{"formula": "Cr2GaC MAX phase", "sg": "P63/mmc", "xc": "DFT-PBEsol", "volume [Å³ per atom]": 10.8}
{"formula": "Ba2TiOF6", "sg": "Cc", "xc": "DFT-HSE06", "volume [Å³ per atom]": 15.6, "experiment": "volume 15.49 Å³/atom (diffraction)"}
{"formula": "calcium gadolinium oxide (CaGdO2)", "sg": "R-3m", "xc": "DFT-r2SCAN", "volume [Å³ per atom]": 14.1}
{"formula": "barium palladium oxide (Ba2PdO3)", "sg": "Immm", "xc": "r²SCAN+rVV10", "volume [Å³ per atom]": 17.2, "experiment": "volume 17.39 Å³/atom (diffraction)"}
{"formula": "tantalum ruthenium boride (Ta2Ru6B)", "sg": "Fm-3m", "xc": "DFT-r2SCAN", "volume [Å³ per atom]": 13.7}
{"formula": "calcium nickel oxide (Ca2NiO4)", "sg": "I4/mmm", "xc": "DFT-r2SCAN", "volume [Å³ per atom]": 11.3}
{"formula": "gallium aluminum nitride (Ga2AlN3)", "sg": "Imm2", "xc": "DFT-r2SCAN", "volume [Å³ per atom]": 11.1}
{"formula": "SmAuAs2", "sg": "Pnma", "xc": "DFT-r2SCAN", "volume [Å³ per atom]": 21.4}
{"formula": "Sn2Si2O7", "sg": "P-1", "xc": "r²SCAN+rVV10", "volume [Å³ per atom]": 12.4}
{"formula": "Tm-Ru-Zn compound Tm2RuZn3", "sg": "R-3m", "xc": "DFT-r2SCAN", "volume [Å³ per atom]": 17.5}
{"formula": "Sc4SbTe3", "sg": "I4/mmm", "xc": "r²SCAN+rVV10", "volume [Å³ per atom]": 25.2}
{"formula": "spinel ZnFe2O4", "sg": "Fd-3m", "xc": "DFT-r2SCAN", "volume [Å³ per atom]": 10.7, "experiment": "volume 10.74 Å³/atom (diffraction)"}